Simulation summary

Zr4SnPN2 (space group P-6m2) | DFT (r2SCAN) | lattice constant a 3.374 Å | lattice constant c 13.22 Å
ZrTa5C6 (space group Cmmm) | DFT (r2SCAN) | lattice constant a 4.507 Å | lattice constant b 13.49 Å | lattice constant c 4.507 Å | density 12.95 g/cm³ | mean distance to the nearest neighbour 2.232 Å | shortest distance between two atoms 2.209 Å
Sc4PtAu3 (space group Pmmm) | DFT (r2SCAN) | lattice constant a 3.366 Å | lattice constant b 4.750 Å | lattice constant c 9.481 Å
ordered Ga0.5Al0.5P0.25As0.75 (space group Fmm2) | DFT (r2SCAN) | lattice constant a 7.951 Å | lattice constant b 7.952 Å | lattice constant c 11.23 Å
M-GdNbO4, F_{O} (3-fold site), substitution level 1/16 | DFT (PBEsol) | lattice constant a 6.962 Å | lattice constant b 11.03 Å | lattice constant c 5.083 Å | mean distance from the doped site to its nearest neighbour 2.111 Å | change in volume per atom 0.386 %
stannite Cu2CdGeSe4, Bi_{Se}, substitution level 1/16 | DFT (r2SCAN) | lattice constant a 5.787 Å | lattice constant c 11.23 Å | mean distance from the doped site to its 4 nearest neighbours 2.688 Å | change in volume per atom 1.830 %
MgCd3Hg2S6 (space group Cm), Al_{Hg} (site 1 of 2), substitution level 1/6 | DFT (r2SCAN) | lattice constant a 13.65 Å | lattice constant b 4.154 Å | lattice constant c 11.66 Å | mean distance from the doped site to its 4 nearest neighbours 2.286 Å | change in volume per atom -0.614 %
chalcopyrite ZnSiP2, Ru_{Zn}, substitution level 1/8 | DFT (r2SCAN) | lattice constant a 5.389 Å | lattice constant c 10.37 Å | mean distance from the doped site to its 4 nearest neighbours 2.268 Å | change in volume per atom -0.478 %
SbI3Cl8 (space group P-1) | r2SCAN+D3(BJ) | lattice constant a 7.050 Å | lattice constant b 7.055 Å | lattice constant c 7.696 Å [lab value: a = 7.09 Å (single crystal, single-crystal X-ray diffraction, on the paper's own axes)]
ordered Mg2.5Zn0.5Ga (space group P6_3/mmc), Li_{Mg} (4-fold site), substitution level 1/30 | DFT (r2SCAN) | lattice constant a 4.598 Å | lattice constant c 17.64 Å | mean distance from the doped site to its 4 nearest neighbours 2.736 Å | change in volume per atom -0.292 %
Rb2CdSn (space group Cmcm) | DFT (r2SCAN) | lattice constant a 11.43 Å | lattice constant b 8.734 Å | lattice constant c 6.727 Å | density 3.977 g/cm³ | mean distance to the nearest neighbour 3.331 Å | mean distance from Cd to its 2 nearest neighbours 2.780 Å
Pd5InSb (space group P4/mmm) | DFT (r2SCAN) | lattice constant a 4.070 Å | lattice constant c 7.303 Å
CaAg2 (space group C2/c) | DFT (r2SCAN) | lattice constant a 8.612 Å | lattice constant b 8.176 Å | lattice constant c 4.666 Å | density 6.134 g/cm³ | mean distance to the nearest neighbour 2.904 Å | mean distance from Ca to its 16 nearest neighbours 3.449 Å
Y4Bi3 (space group I-43d), Sb_{Bi}, substitution level 1/12 | DFT (r2SCAN) | lattice constant a 9.363 Å | mean distance from the doped site to its 8 nearest neighbours 3.192 Å | change in volume per atom -0.445 %
La3Te4 (space group I-43d) | DFT (r2SCAN) | lattice constant a 9.717 Å [lab value: a = 9.621 Å (Th3P4 type)]
tetragonal CaSi2, Ba_{Ca}, substitution level 1/10 | DFT (r2SCAN) | lattice constant a 4.311 Å | lattice constant c 13.55 Å | mean distance from the doped site to its 12 nearest neighbours 3.277 Å | change in volume per atom 2.571 %